{"compound": "Si2CN4", "space_group": "Aea2", "method": "r²SCAN+rVV10", "heat of formation [eV per atom]": -0.80}
{"compound": "Mo3TlS3", "space_group": "P6_3/m", "method": "r²SCAN+rVV10", "theoretical density [g/cm^3]": 6.80, "E_hull (compound itself excluded from the hull) [meV atom⁻¹]": -25, "cohesion energy [eV per atom]": 4.90}
{"compound": "CdCaGe", "space_group": "P-62m", "method": "rev-vdW-DF2", "magnetization M [μB/atom]": 0.00}
{"compound": "B1 barium oxide", "method": "a thermal average over PBEsol's bands (fitted to HSE06's, with spin-orbit coupling)", "conductivity effective mass of holes from the HSE06 band structure [m0]": 1.036}
{"compound": "In2Ag3Ba2", "space_group": "Cmcm", "method": "G₀W₀@r²SCAN", "G0W0 electron lifetime at 2 eV [fs]": 4.4, "G0W0 electron inelastic mean free path at 2 eV [nm]": 1.6, "G0W0 electron inelastic mean free path at 5 eV [nm]": 0.6, "inelastic lifetime τ of 2 eV holes in the G0W0 approximation [fs]": 4.0, "G0W0 hole inelastic mean free path at 2 eV [nm]": 1.5}
{"compound": "Cs2SbBr5", "space_group": "I4mm", "method": "a photodiode's simulation (drift-diffusion, with HSE06's gap and AMSET on r²SCAN's bands)", "remark": "for evenly absorbed light, since the calculation absorbs none", "photodiode f_3dB [GHz]": 0.17, "photodiode saturation current density [A/cm²]": 31.2}
{"compound": "TcSrN3", "space_group": "C2/c", "method": "HSE06 hybrid DFT", "calculated minimum direct band gap [eV]": 2.61}
{"compound": "NiLa2O4", "space_group": "P4_2/ncm", "method": "r²SCAN+U", "maximum local moment m_max [Bohr magnetons]": 1.61, "spontaneous magnetization [T]": 0.00, "FM stabilisation energy against the most favourable competing order [meV per magnetic atom]": -119, "experiment": "ordered moment 1.7 μB (for Ni, roughly)"}
{"compound": "MgSeO3", "space_group": "R-3", "method": "HSE06 hybrid DFT", "calculated minimum direct band gap [eV]": 5.62, "bandgap calculated with spin–orbit coupling (SOC) [eV]": 5.61}
{"compound": "CaF2-type cobalt disilicide", "method": "r2SCAN meta-GGA", "γ_min for Γ-point modes with ω > 50 cm⁻¹": 1.94, "mode Grüneisen parameter γ_i for the highest zone-centre optical mode": 1.94, "slope of wavenumber versus pressure for the highest mode at the Brillouin zone centre [cm⁻¹ per GPa]": 3.43, "maximum phonon frequency ω_max at the Gamma point (no NAC) [cm⁻¹]": 347, "pressure coefficient of the highest-frequency Raman mode [cm⁻¹ per GPa]": 3.60, "B (hydrostatic compression) [GPa]": 197}
{"compound": "SnHfO4", "space_group": "P2/c", "method": "HSEsol", "calculated minimum direct band gap [eV]": 5.42, "theoretical density [g/cm^3]": 8.46, "E_hull (compound itself excluded from the hull) [meV atom⁻¹]": 37}
{"compound": "Nb2CuSi2", "space_group": "Immm", "system": "(011) surface", "method": "r²SCAN+rVV10", "work function [eV]": 4.56}
{"compound": "CsSnSe3", "space_group": "P-1", "method": "AMSET without the carriers' screening of phonons (r²SCAN's bands fitted to HSE06's, with spin-orbit coupling)", "ratio of POP to total scattering rate for holes in the pristine crystal at T = 900 K [%]": 95, "AMSET p-type PF_best/PF_worst at 900 K and the optimal doping for the best axis": 3.2, "(S²σ)_max for hole doping along the highest-PF axis (AMSET, T = 900 K) [μW/(cm K²)]": 2.7, "AMSET-predicted p-type electrical conductivity at a carrier density of 10¹⁹ cm⁻³ and T = 900 K [S/cm]": 1, "AMSET-calculated mobility at 900 K for a hole concentration of 10¹⁹ cm⁻³ [cm²/Vs]": 0.0}
{"compound": "As2Te", "space_group": "P-3m1", "method": "r²SCAN+D4", "V/N [Å^3/atom]": 25.1}
{"compound": "TlSn2Se3", "space_group": "P-3m1", "method": "r²SCAN+rVV10", "theoretical density [g/cm^3]": 6.93, "E_hull (compound itself excluded from the hull) [meV atom⁻¹]": 27, "cohesion energy [eV per atom]": 3.35, "density of states at the Fermi energy [per eV per atom]": 0.55}
{"compound": "BiLa2O2", "space_group": "I4/mmm", "method": "PBEsol with the coupling to phonons, with spin-orbit coupling", "Sommerfeld coefficient with SOC [mJ/(mol K²)]": 3.07}